First-principles data

Sc2YN3 in P-3m1, No. 164 by r²SCAN → average volume per atom 12.4 Å^3/atom
cesium hexafluorohafnate (Cs2HfF6) in P-3m1, No. 164 by r²SCAN → average volume per atom 19.6 Å^3/atom; vs measured: volume 19.65 Å³/atom (diffraction)
WO(P2O7) in C2/m by r2SCAN+rVV10 → average volume per atom 12.1 Å^3/atom
Ru4Zr20Sb8F in Cm, No. 8, spin-restricted by r²SCAN → average volume per atom 21.3 Å^3/atom
SnCu2Se2S in Cmc21, No. 36 by r²SCAN → average volume per atom 22.2 Å^3/atom
ZrY3N4 in Cmmm, No. 65 by r²SCAN → average volume per atom 13.8 Å^3/atom
Y3K9Si12O32F2 in P-1, No. 2 by r²SCAN → average volume per atom 15.1 Å^3/atom; vs measured: volume 14.94 Å³/atom (298 K, diffraction)
Zn2V4O9 in P-1 by r2SCAN+U → average volume per atom 10.1 Å^3/atom
Bi4Sc5As in I4/mmm, No. 139 by r2SCAN+rVV10 → average volume per atom 25.5 Å^3/atom
Cu2SiSe3 in Cc by r2SCAN+rVV10 → average volume per atom 20.4 Å^3/atom
NiNd5S4 in C2/m, No. 12 by r²SCAN → average volume per atom 24.0 Å^3/atom
Mg3ZnTe4 in P-43m by r2SCAN+rVV10 → average volume per atom 32.0 Å^3/atom
AlTc2Pa in Fm-3m, No. 225 by r²SCAN → average volume per atom 17.0 Å^3/atom
PbGeS2 in Pmc21, No. 26 by r2SCAN+rVV10 → average volume per atom 23.1 Å^3/atom
Ba2TiO4 in P21/c by GGA-PBEsol → average volume per atom 17.3 Å^3/atom; vs measured: volume 17.65 Å³/atom (diffraction)
barite-type barium manganate by r2SCAN+rVV10 → average volume per atom 14.8 Å^3/atom; vs measured: volume 15.10 Å³/atom (diffraction)
Zn15ScGe16P32 in I-4, No. 82 by r²SCAN → average volume per atom 20.1 Å^3/atom
Tl5Mg7 in C2/m, No. 12 by r2SCAN+rVV10 → average volume per atom 23.8 Å^3/atom
AuTi5N4 in P63/mmc by GGA-PBEsol → average volume per atom 10.8 Å^3/atom
Fe4GeC12O12S4 in P-1, No. 2 by r2SCAN+rVV10 → average volume per atom 16.1 Å^3/atom
HfZnN2 in P3m1, No. 156 by r2SCAN+rVV10 → average volume per atom 12.0 Å^3/atom
Sn2AgAs3 in Cc, No. 9 by r2SCAN+rVV10 → average volume per atom 27.4 Å^3/atom
Fe6NbGe6 in P6/mmm, No. 191 by r²SCAN → average volume per atom 13.6 Å^3/atom; vs measured: volume 13.40 Å³/atom (diffraction)
Al4MnGd in Cmcm, No. 63 by r²SCAN → average volume per atom 18.2 Å^3/atom